{"compound": "Ca3Cu2O4Cl2", "space_group": "I4/mmm", "system": "+1% biaxial strain in the (100) plane", "method": "r2SCAN", "lattice constant c [Å]": 21.65, "density [g/cm³]": 3.946, "mean distance to the nearest neighbour [Å]": 2.234, "shortest distance from O to its first shell of neighbours [Å]": 1.914, "longest distance from O to its first shell of neighbours [Å]": 1.944, "strain normal to the (100) plane [%]": -0.593, "experimental value": "unstrained Ca3Cu2O4Cl2 (I4/mmm): a = 3.861, c = 21.349 Å (powder X-ray diffraction)"}
{"compound": "AuLi3S2", "space_group": "R32", "method": "PBEsol", "remark": "doubtful", "lattice constant c [Å]": 9.181, "mean distance from the Li site to its 2 nearest neighbours [Å]": 2.324}
{"compound": "Ni2PdLu3", "space_group": "P4/mmm", "system": "-2% (100) biaxial strain", "method": "r2SCAN", "lattice constant c [Å]": 9.857, "density [g/cm³]": 11.54, "mean distance to the nearest neighbour [Å]": 2.841, "shortest distance from Lu to its first shell of neighbours [Å]": 2.824, "longest distance from Lu to its first shell of neighbours [Å]": 3.472, "strain normal to the (100) plane [%]": 1.957}
{"compound": "InCu3Au4", "space_group": "I4/mmm", "system": "uniaxial strain ε = +0.8% along [100]", "method": "r2SCAN", "lattice constant c [Å]": 14.34, "density [g/cm³]": 14.41, "mean distance to the nearest neighbour [Å]": 2.710, "shortest distance from In to its first shell of neighbours [Å]": 2.841, "longest distance from In to its first shell of neighbours [Å]": 2.963, "mean transverse strain [%]": -0.401}
{"compound": "CO2 phase III", "method": "HSE06+D3", "lattice constant c [Å]": 6.561, "density [g/cm³]": 1.605, "mean distance to the nearest neighbour [Å]": 1.162, "shortest distance from O to its first shell of neighbours [Å]": 1.162, "longest distance from O to its first shell of neighbours [Å]": 1.162, "experimental value": "CO2 (cubic, Pa-3): density = 1.56 g/cm³ (194 K)"}
{"compound": "Cu4Au", "space_group": "I4/mmm", "method": "PBEsol", "remark": "doubtful", "lattice constant c [Å]": 17.27}
{"compound": "KGaGeO4", "space_group": "I-4", "system": "-2% uniaxial strain along [110]", "method": "r2SCAN", "lattice constant c [Å]": 22.86, "density [g/cm³]": 3.560, "mean distance to the nearest neighbour [Å]": 1.878, "shortest distance from Ge to its first shell of neighbours [Å]": 1.719, "longest distance from Ge to its first shell of neighbours [Å]": 1.804, "mean transverse strain [%]": 0.743}
{"compound": "HfZrSi2", "space_group": "P4/mmm", "system": "+1% uniaxial strain along [100]", "method": "r2SCAN", "lattice constant c [Å]": 5.367, "density [g/cm³]": 6.968, "mean distance to the nearest neighbour [Å]": 2.683, "shortest distance from Hf to its first shell of neighbours [Å]": 2.683, "longest distance from Hf to its first shell of neighbours [Å]": 2.690, "mean transverse strain [%]": -0.373}
{"compound": "Li10SiP2Se12", "space_group": "P42mc", "system": "+0.5% uniaxial strain along [100]", "method": "HSE06", "lattice constant c [Å]": 13.25, "density [g/cm³]": 3.269, "mean distance to the nearest neighbour [Å]": 2.352, "shortest distance from P to its first shell of neighbours [Å]": 2.190, "longest distance from P to its first shell of neighbours [Å]": 2.218, "mean transverse strain [%]": -0.162}
{"compound": "MgBe4SSe4", "space_group": "R3m", "system": "+2% biaxial strain in the (10-10) plane", "method": "r2SCAN", "lattice constant c [Å]": 47.07, "density [g/cm³]": 3.607, "mean distance to the nearest neighbour [Å]": 2.247, "shortest distance from Mg to its first shell of neighbours [Å]": 2.462, "longest distance from Mg to its first shell of neighbours [Å]": 2.620, "strain normal to the (10-10) plane [%]": -1.141}
{"compound": "BaRh2Sn", "space_group": "R-3m", "method": "r2SCAN", "remark": "doubtful", "lattice constant c [Å]": 16.77}
{"compound": "LaMnIn5", "space_group": "P4/mmm", "system": "+1% biaxial strain in the (100) plane", "method": "PBEsol", "lattice constant c [Å]": 7.678, "density [g/cm³]": 7.601, "mean distance to the nearest neighbour [Å]": 2.920, "shortest distance from Mn to its first shell of neighbours [Å]": 2.754, "longest distance from Mn to its first shell of neighbours [Å]": 2.784, "strain normal to the (100) plane [%]": -0.623}
{"compound": "Cu4Mg2CaSr", "space_group": "P4/mmm", "system": "uniaxial strain ε = -1% along [100]", "method": "r2SCAN", "lattice constant c [Å]": 26.59, "density [g/cm³]": 4.539, "mean distance to the nearest neighbour [Å]": 2.732, "shortest distance from Cu to its first shell of neighbours [Å]": 2.473, "longest distance from Cu to its first shell of neighbours [Å]": 2.751, "mean transverse strain [%]": 0.374}
{"compound": "ScAuAl", "space_group": "P-62c", "system": "-1.6% biaxial strain in the (10-10) plane", "method": "PBEsol", "remark": "doubtful: the k-mesh, or the interpolation on it, may be too coarse", "lattice constant c [Å]": 7.318, "shortest distance from Sc to its first shell of neighbours [Å]": 2.789, "longest distance from Sc to its first shell of neighbours [Å]": 3.193, "experimental value": "unstrained ScAuAl (P-62c): a = 7.229, c = 7.242 Å (single crystal, 295 K, single-crystal X-ray diffraction)"}
{"compound": "PbCsBr3", "space_group": "P4/mbm", "system": "uniaxial strain ε = -3% along [100]", "method": "HSE06", "lattice constant c [Å]": 6.054, "density [g/cm³]": 4.709, "mean distance to the nearest neighbour [Å]": 3.148, "shortest distance from Pb to its first shell of neighbours [Å]": 2.995, "longest distance from Pb to its first shell of neighbours [Å]": 3.027, "mean transverse strain [%]": 1.045, "experimental value": "unstrained PbCsBr3 (orthorhombic, Pnma): density = 4.87 g/cm³ (300 K)"}
{"compound": "WHfN2", "space_group": "P-6", "system": "-0.8% (10-10) biaxial strain", "method": "r2SCAN", "lattice constant c [Å]": 5.780, "density [g/cm³]": 14.23, "mean distance to the nearest neighbour [Å]": 2.085, "shortest distance from Hf to its first shell of neighbours [Å]": 2.093, "longest distance from Hf to its first shell of neighbours [Å]": 2.207, "strain normal to the (10-10) plane [%]": 0.592}